Within PBE+U, NaPbVO4 (Pnma) is found to have a volume per atom of 16.1 Å3/atom.
Within PET-OMAD-S (machine-learned potential), NbTaO5 (Pm, no. 6) is found to have a volume per atom of 13.8 Å3/atom.
rutile chromium dioxide (P42/mnm, no. 136) (under biaxial strain of -0.8% in the (110) plane) was studied in PBEsol, where its volume per atom equals 9.2 Å3/atom. Experiment gives unstrained CrO2 (P42/mnm) a volume of 9.50 Å³/atom (diffraction).
K2Mn5Sn3 (I4/mmm) was studied in PBE, where its volume per atom equals 24.4 Å3/atom.
NiCo3Si8 (R-3m, no. 166) (under biaxial strain of +2% in the (0001) plane) was studied in PBE, where its volume per atom equals 13.2 Å3/atom.
Within rev-vdW-DF2, CdGeS3 (R3m, no. 160) (remark: doubtful: it relaxed to a cell whose proportions differ from the given one's by over 8%) is found to have a volume per atom of 20.0 Å3/atom.
Within PBE, ZnFe5O8 (F-43m, no. 216) (-2.4% strain applied along the [110] axis) is found to have a volume per atom of 10.7 Å3/atom.
TiSiC2 (P63mc, no. 186) was studied in MACE-MPA-0 (machine-learned potential), where its volume per atom equals 11.6 Å3/atom.
cubic strontium titanate (Pm-3m, no. 221) (-1.2% strain applied along the [111] axis) was studied in PBEsol, where its volume per atom equals 11.8 Å3/atom. As measured, unstrained SrTiO3 (Pm-3m) has a volume of 11.91 Å³/atom (diffraction).
Within MACE-MPA-0 (machine-learned potential), AlInCd2O5 (P63/mmc, no. 194) is found to have a volume per atom of 13.6 Å3/atom.
Within PET-OMAD-S (machine-learned potential), sphalerite zinc telluride (under biaxial strain of +0.8% in the (001) plane) is found to have a volume per atom of 28.2 Å3/atom. As measured, unstrained ZnTe (F-43m) has a volume of 28.22 Å³/atom (diffraction).
Ge8Si7C (Cm, no. 8) (-1.6% strain applied along the [001] axis) was studied in GFN1-xTB (tight binding), where its volume per atom equals 21.2 Å3/atom.
AlYSe3 (R-3c, no. 167) was studied in PET-OMat-S+D3(BJ) (machine-learned potential), where its volume per atom equals 22.3 Å3/atom.
Sb2WO6 (Aea2, no. 41) was studied in LDA, where its volume per atom equals 13.1 Å3/atom. Measurements on Sb2WO6 (P-1) find a volume of 14.04 Å³/atom (295 K, diffraction).
Within PBEsol, ZnHgCdS3 (P3m1, no. 156) (under biaxial strain of -2.4% in the (0001) plane) is found to have a volume per atom of 22.4 Å3/atom.
Within LDA, AlB2-type hafnium diboride is found to have a volume per atom of 9.5 Å3/atom. Experimentally, it has a volume of 9.90 Å³/atom (diffraction).